CeCu2Ge2 (I4/mmm): calculated and measured properties

### Lattice constant c
| source | value | notes |
|---|---|---|
| measured | 10.21 Å | X-ray powder diffraction at room temperature |
| measured | 10.2 Å | X-ray powder diffraction |
| PBEsol | 10 Å | calculated |
| PBE | 10.21 Å | calculated |

### Lattice constant a
| source | value | notes |
|---|---|---|
| measured | 4.143 Å | 1.5 K, neutron powder diffraction |
| measured | 4.17 Å | X-ray powder diffraction at room temperature |
| measured | 4.172 Å | CeAl2Ga2 type |
| PBE | 4.164 Å | calculated |
| PBEsol | 4.104 Å | calculated |

### Band gap
| source | value | notes |
|---|---|---|
| measured | 0 eV | a metal, no gap |
| PBE | 0.00 eV | calculated |
| LDA (VWN) | 0.00 eV | calculated |
| PBEsol | 0.00 eV | calculated |
| LDA | 0.00 eV | calculated |
| AM05 | 0.00 eV | calculated |
| SCAN | 0.00 eV | calculated |
| r2SCAN | 0.00 eV | calculated |